First-principles data

Calculations on a sheet of TaWS4 (+1.5% biaxial strain in its plane) with PET-MAD-S 1.6 (machine-learned potential) (remark: without LO-TO splitting) yield a highest zone-center phonon of 387 cm-1.
Calculations on dilithium oxide (Li<sub>2</sub>O) (Pn-3m, cubic) with r²SCAN (remark: without LO-TO splitting) yield a highest zone-center phonon of 751 cm-1. Experimentally, Li2O (antifluorite, Fm-3m) has a highest zone-centre phonon of 520 cm⁻¹ (powder, Raman spectroscopy).
With PET-MAD-S 1.6 (machine-learned potential), we obtain for ordered Ta<sub>0.25</sub>Nb<sub>0.75</sub>C (Cmmm, orthorhombic) (remark: without LO-TO splitting) a highest zone-center phonon of 585 cm-1.
With MACE-MPA-0 (machine-learned potential), we obtain for NbO<sub>6</sub>Sn<sub>2</sub>Zr (R3m, rhombohedral) (remark: without LO-TO splitting) a highest zone-center phonon of 628 cm-1.
With GGA-PBE, we obtain for HfWO5 (I4mm) (remark: without LO-TO splitting) a highest zone-center phonon of 1009 cm-1.
With MACE-MPA-0+D3(BJ) (machine-learned potential), we obtain for GaO<sub>3</sub>Y (P3m1, trigonal) (remark: without LO-TO splitting) a highest zone-center phonon of 658 cm-1.
With GGA-PBEsol, we obtain for lithium metagallate (LiGaO<sub>2</sub>) (Cmmm, orthorhombic) (remark: without LO-TO splitting) a highest zone-center phonon of 646 cm-1.
With MACE-MPA-0+D3(BJ) (machine-learned potential), we obtain for ordered Hg<sub>0.5</sub>Zn<sub>0.5</sub>Se (P3m1, trigonal) (remark: without LO-TO splitting) a highest zone-center phonon of 225 cm-1.
With GGA-PBEsol, we obtain for a two-dimensional (2D) nanosheet of stannic sulfide (SnS<sub>2</sub>) (remark: without LO-TO splitting) a highest zone-center phonon of 357 cm-1.
Calculations on dilithium cuprate (Li<sub>2</sub>CuO<sub>2</sub>) (Immm, orthorhombic) with GGA-PBEsol (remark: without LO-TO splitting) yield a highest zone-center phonon of 615 cm-1.
With Tersoff (force field), we obtain for C<sub>3</sub>Si<sub>5</sub> (P-43m, cubic) (+3% (001) biaxial strain) (remark: without LO-TO splitting) a highest zone-center phonon of 1384 cm-1.
Calculations on CrGa4 (Immm) with PET-OMat-S (machine-learned potential) (remark: not the ground state; without LO-TO splitting) yield a highest zone-center phonon of 255 cm-1.